Calculated properties

post-titanite CaGe2O5, Au on the Ge site (AuGe) (6-fold site), site fraction 1/8; r2SCAN; net spin moment of the cell 1 μB; largest spin moment on one atom 0.365 μB
MgVN2 [R-3m], (11-20) slab, 4.3-Å-thick slab; r²SCAN+D3(BJ)-ATM; net magnetic moment 0.08 μB per atom
Hf3Fe2In [P4/mmm], neutral In vacancy (VIn), cell size N_atoms = 24; LDA; density of states within about 0.4 eV of the Fermi level 0.827 states/eV per atom
antiperovskite Sr3GeO [Pnma]; MACE-MPA-0 (machine-learned potential); volume 25.9 Å³ per atom [observed: volume 25.73 Å³/atom (diffraction)]
Bi2Se2Te [R3m], two-dimensional crystal, 1 ML; HLE17 (remark: doubtful); electron affinity 5.38 eV
ordered BeSiP1.5As0.5 [C2], Sb on the As site (SbAs), site fraction 1/6; r2SCAN; lattice constant a 11.56 Å; lattice constant b 5.187 Å; lattice constant c 5.193 Å; mean distance from the doped site to its 4 nearest neighbours 2.437 Å; change in volume per atom 1.137 %
Ag4Zn5Al [P4/mmm], (101) slab, 11.0-Å-thick slab; BEEF-vdW; density of states within about 0.2 eV of the Fermi level 0.270 states/eV per atom
Sc5Co2 [C2/c], (001) surface, 9.5 Å film; r2SCAN; surface energy 1.46 J/m²
YNb2Ru3 [P4/mmm], neutral Ru-on-Nb antisite (RuNb), 24 atoms per supercell, pure elements as reference; MS-B86bl (remark: doubtful: it includes the strain energy of another functional's geometry); formation energy 1.90 eV
Ti3PtSi4 [Pm], neutral Si vacancy (VSi) (site 3 of 4), cell size N_atoms = 32; r2SCAN; mean outward shift of the defect site's first shell of neighbours -0.035 Å; largest shift of a host atom 0.188 Å
In2GaTeSe2 [Cm], two-dimensional crystal, 1 ML; HISS; computed smallest direct gap 2.509 eV
CuTiGe [Pnma], (010) slab, 3.8-Å-thick slab; PBEsol; density of states within about 0.2 eV of the Fermi level 0.999 states/eV per atom
ordered Hf2Te0.25Se0.25S0.5 [Imm2]; r2SCAN; formation energy -0.92 eV per atom
LaB2C [R-3m]; vdW-DF; density of states within about 0.4 eV of the Fermi level 0.300 states/eV per atom
AuAg4In [Cmmm]; PBEsol; formation energy -0.08 eV per atom
Fe5Pt3PdNi [P4mm], (110) slab, 5.6-Å-thick slab; PBEsol; mean distance to the nearest neighbour 2.542 Å; distance between the film's outermost nuclei 3.808 Å; shortest distance between two atoms 2.366 Å
Sc3RuAg2 [P4/mmm], neutral Ru vacancy (VRu), cell size N_atoms = 24; HSE06; density of states within about 0.4 eV of the Fermi level 0.546 states/eV per atom
HfTiCu [P4/nmm], (110) slab, 6.5-Å-thick slab; LDA; density of states within about 0.2 eV of the Fermi level 1.431 states/eV per atom
Na3CoO2 [P42/mnm]; PBEsol; net magnetic moment 0.33 μB per atom
InSiTe3 [P-31m], Cd substituting for Si, 1 in 6; rVV10 (remark: doubtful); substitution energy 1.06 eV
magnesium tetraboride [Pnma], Au on the B site (AuB) (6-fold site), site fraction 1/32; r2SCAN; substitution energy 4.09 eV
SiSbTe3 [R-3], two-dimensional crystal, 1 ML; HSE12s; computed smallest direct gap 1.827 eV [observed: bulk SiSbTe3 (R-3): band gap 0.6 eV (powder, optical absorption edge)]
ScZr2Au6 [C2/m], neutral Zr-on-Au antisite (next to 5 Au, 1 Sc and 4 Zr), 27-atom cell, from the pure elements; PBEsol; formation energy 1.41 eV
orthorhombic PtSi [Pnma], Cu substituting for Pt, 12.5% Cu; PBEsol; density of states within about 0.4 eV of the Fermi level 0.262 states/eV per atom